DFT results

We ran LDA on TaNbW2As8 (space group Cm) (remark: doubtful: it includes the strain energy of another functional's geometry) and found that its ΔEf is -0.34 eV atom⁻¹.
When CaMnO3 (Pnma) is measured, the formation enthalpy is -1238 kJ/mol (powder). When tetragonal CaMnO3 is calculated with vdW-DF-cx (remark: doubtful: it includes the strain energy of another functional's geometry), the ΔEf is -2.59 eV atom⁻¹.
We ran PBEsol on TiNiGeSi (space group Pmn2_1) and found that its ΔEf is -0.49 eV atom⁻¹.
When HoFe4P2 (space group P4_2/mnm) is calculated with PBE, the ΔEf is -0.71 eV atom⁻¹.
We ran PBE on Ta4BC (space group I422) and found that its ΔEf is -0.34 eV atom⁻¹.
We ran LDA on hexagonal Co2Ge (space group P6_3/mmc) (remark: doubtful: it includes the strain energy of another functional's geometry) and found that its ΔEf is -0.14 eV atom⁻¹.
We ran PBE on Rb2NbPAs (space group Immm) (remark: doubtful: it includes the strain energy of another functional's geometry) and found that its ΔEf is -0.03 eV atom⁻¹.
When ScInAl2N4 (space group Imma) (Imma ordering, 46% unlike pairs) is calculated with SevenNet-l3i5 (machine-learned potential), the ΔEf is -0.92 eV atom⁻¹.
When V2SiC (space group P4/mmm) is calculated with PBE, the ΔEf is 0.20 eV atom⁻¹.
When CoNi3CuAl5 (space group P4mm) is calculated with revTPSS (remark: doubtful: it includes the strain energy of another functional's geometry), the ΔEf is -0.56 eV atom⁻¹.
We ran PBEsol on IrAl3 (space group R-3m) and found that its ΔEf is -0.34 eV atom⁻¹.
When CuPt-ordered Ga2PAs is calculated with MACE-MPA-0+D3(BJ) (machine-learned potential), the ΔEf is -0.36 eV atom⁻¹.
When TlCuZrN2 (space group P-4m2) is calculated with PET-OMat-S (machine-learned potential), the ΔEf is -0.35 eV atom⁻¹.
When TaNbS8 (space group P422) is calculated with MS2 (remark: doubtful: it includes the strain energy of another functional's geometry), the ΔEf is -0.63 eV atom⁻¹.
When half-Heusler HfNiSi is calculated with PET-OMat-S (machine-learned potential), the ΔEf is -0.81 eV atom⁻¹.
When HfGeO4 (space group Cmmm) is calculated with PBE, the ΔEf is -2.45 eV atom⁻¹.
We ran r2SCAN on VWO4 (space group I-4m2) and found that its ΔEf is -2.25 eV atom⁻¹.
We ran optB88-vdW on SnPtS2Se2 (space group P3m1) (remark: doubtful: it includes the strain energy of another functional's geometry) and found that its ΔEf is -0.42 eV atom⁻¹.
When CaSrNF (space group R3m) is calculated with SevenNet-0 (machine-learned potential), the ΔEf is -1.96 eV atom⁻¹.
We ran PBEsol on Co2NiIn (space group I4/mmm) and found that its ΔEf is 0.13 eV atom⁻¹.
We ran WC on Co2Ni3Si10 (space group I4/mmm) and found that its ΔEf is -0.49 eV atom⁻¹.
When CaSrTi2O6 (space group P4/mmm) is calculated with PBE, the ΔEf is -3.13 eV atom⁻¹.
We ran PET-OMAD-S (machine-learned potential) on GeSi5 (space group P3m1) and found that its ΔEf is 0.01 eV atom⁻¹.
When Pb2TiSnO6 (space group Pmm2) is calculated with PBE (remark: doubtful: it includes the strain energy of another functional's geometry), the ΔEf is -1.81 eV atom⁻¹.